According to PBE, monoclinic CoBiSb (P2$_{1}$/c, #14) has a volume of 21.9 Å³ per atom.

At the PBEsol level, hexagonal RbVF$_{3}$ (P6$_{3}$/mmc, #194) (remark: doubtful: it relaxed to a cell whose proportions differ from the given one's by over 8%) shows a volume of 15.3 Å³ per atom. Experimentally, RbVF3 (Pm-3m) has a volume of 14.63 Å³/atom (diffraction).

At the PBE+D3(BJ) level, trigonal AlBN$_{2}$ (P3m1, #156) (P = 4.5 GPa) shows a volume of 10.0 Å³ per atom.

According to SevenNet-l3i5 (machine-learned potential), tetragonal BAlP$_{2}$ (P$\bar{4}$m2, #115) has a volume of 14.9 Å³ per atom.

At the PBEsol+D3 level, wurtzite ZnS (P63mc) (-0.75% biaxial strain in the (10-10) plane) shows a volume of 18.6 Å³ per atom. In experiments on unstrained ZnS (P63mc), the volume is 19.81 Å³/atom (diffraction).

At the PBEsol level, GeBiSbTe₄ (R3m) (+1% biaxial strain in the (0001) plane) shows a volume of 30.0 Å³ per atom.

At the WC level, In2ScAlN4 (Cm) (-1% uniaxial strain along [100]) shows a volume of 13.9 Å³ per atom.

At the PBE+D3(BJ) level, TaMoSn2S8 (Pmm2) shows a volume of 20.6 Å³ per atom.

According to LDA, orthorhombic Sn$_{4}$CSi$_{3}$ (Pmm2, #25) has a volume of 23.6 Å³ per atom.

According to rev-vdW-DF2, orthorhombic Ir$_{3}$AlPb$_{2}$I$_{2}$ (Imm2, #44) has a volume of 24.4 Å³ per atom.

According to MACE-MPA-0 (machine-learned potential), rhombohedral AgLi$_{7}$O$_{4}$ (R$\bar{3}$m, #166) has a volume of 13.5 Å³ per atom.

According to PBEsol, 8H-carborundum (+1.6% equibiaxial strain in (10$\bar{1}$0)) has a volume of 10.6 Å³ per atom. In the lab, unstrained SiC (8-layer polytype, P63mc) shows a volume of 10.34 Å³/atom (diffraction).